Lattice constant a, by material and method

### UCoSn (P-62m)
| source | value | notes |
|---|---|---|
| PBEsol | 6.929 Å | calculated |
| experiment | 7.145 Å | Fe2P type, X-ray diffraction |

### Ba2SmCu3O6 (P4/mmm)
| source | value | notes |
|---|---|---|
| PBEsol | 3.838 Å | calculated |
| experiment | 3.884 Å | tetragonal, oxygen-deficient |
| experiment | 3.884 Å | tetragonal, after reduction and catalytic use, oxygen content estimated from cell, X-ray diffraction |

### V3Au (Pm-3m)
| source | value | notes |
|---|---|---|
| r²SCAN | 3.85 Å | calculated |
| experiment | 3.964 Å | diffraction |

### PdCaF6 (R-3)
| source | value | notes |
|---|---|---|
| PBEsol | 5.224 Å | calculated |
| r²SCAN | 5.183 Å | calculated |
| experiment | 5.19 Å | LiSbF6 type |

### cubic Cs2ZrI6
| source | value | notes |
|---|---|---|
| HSE06 | 11.93 Å | calculated |
| r²SCAN | 11.82 Å | calculated |
| PBEsol | 11.53 Å | calculated |
| experiment | 11.613 Å | K2PtCl6 type |

### Y8CoIn3 (P63mc)
| source | value | notes |
|---|---|---|
| r²SCAN | 10.35 Å | calculated |
| PBE | 10.39 Å | calculated |
| experiment | 10.368 Å | X-ray powder diffraction |

### B2 NiGa (Pm-3m)
| source | value | notes |
|---|---|---|
| r²SCAN | 2.878 Å | calculated |
| PBE | 2.919 Å | calculated |
| PBEsol | 2.873 Å | calculated |
| experiment | 2.88 Å | CsCl type |
| experiment | 2.87 Å | B2 |
| experiment | 2.887 Å | - |

### BaSi2 (P6/mmm)
| source | value | notes |
|---|---|---|
| LDA | 4.058 Å | calculated |
| PBE | 4.184 Å | calculated |
| PBEsol | 4.092 Å | calculated |
| experiment | 4.39 Å | diffraction |